Simulation summary

Within PBEsol, ZnAgIn2Al6 (Amm2) is found to have a bulk modulus B0 of 68 GPa.
MgTe (magnesium telluride) (R-3m) (uniaxial strain ∥ [11-20]: +1%) was studied in r2SCAN+rVV10, where its atomic volume equals 33.2 A^3/atom. As measured, unstrained MgTe (P63mc) has a volume of 33.00 Å³/atom (diffraction).
Within TM, PdSn (P2_13) is found to have an atomic volume of 18.3 A^3/atom. In the lab, PdSn (Pnma) shows a volume of 18.74 Å³/atom (diffraction).
Within r2SCAN, CdHg3Tl4Cl4 (I-42m) is found to have an enthalpy of formation of -0.73 eV per atom.
Within HSE06, TiMoCN (P4mm) is found to have an enthalpy of formation of -0.71 eV per atom.
CuSi (Immm) (P = 10 GPa) was studied in HSE06, where its atomic volume equals 13.1 A^3/atom.
Rb3Ag2I5 (Immm) was studied in SevenNet-l3i5+D3(BJ) (machine-learned potential) (remark: without LO-TO splitting), where its highest-frequency Γ mode without LO–TO splitting equals 123 1/cm.
ordered CdAs0.5P1.5 (C2) was studied in B1WC, where its calculated energy gap equals 1.37 eV.
Hg4Te3Se (P-43m) was studied in PBEsol, where its transverse sound velocity vt of the polycrystalline aggregate equals 1.298 km s⁻¹ and its θD from elastic constants equals 135.7 K.
Within HSE06, LaInO3 (lanthanum indate) (P6_3/mmc) ((0001) biaxial strain, ε = +1.2%) is found to have an atomic volume of 15.8 A^3/atom. As measured, unstrained LaInO3 (Pnma) has a volume of 13.97 Å³/atom (295 K, diffraction).
Within evGW0@r2SCAN, P2Te5 (Fdd2) is found to have a calculated energy gap of 1.08 eV.
Hf4N2AsTe (P-6m2) (same cell size and shape as Hf4C2AsTe) was studied in HSE06, where its density of electronic states g(E) within roughly 0.2 eV on either side of the Fermi level equals 0.358 states/eV per atom.
Within MACE-MPA-0 (machine-learned potential), ordered Sn2.5Si0.5Pb2 (R3m) is found to have an atomic volume of 36.4 A^3/atom.
Within r2SCAN, SrPdFeGe2 (F222) is found to have a total magnetic moment per atom of 0.61 Bohr magnetons per atom.
Within HSE06, Mg2SiGeP4 (I-4) is found to have an enthalpy of formation of -0.43 eV per atom.
Within PBEsol, RuPt3 (Pm-3m) is found to have an atomic volume of 14.6 A^3/atom.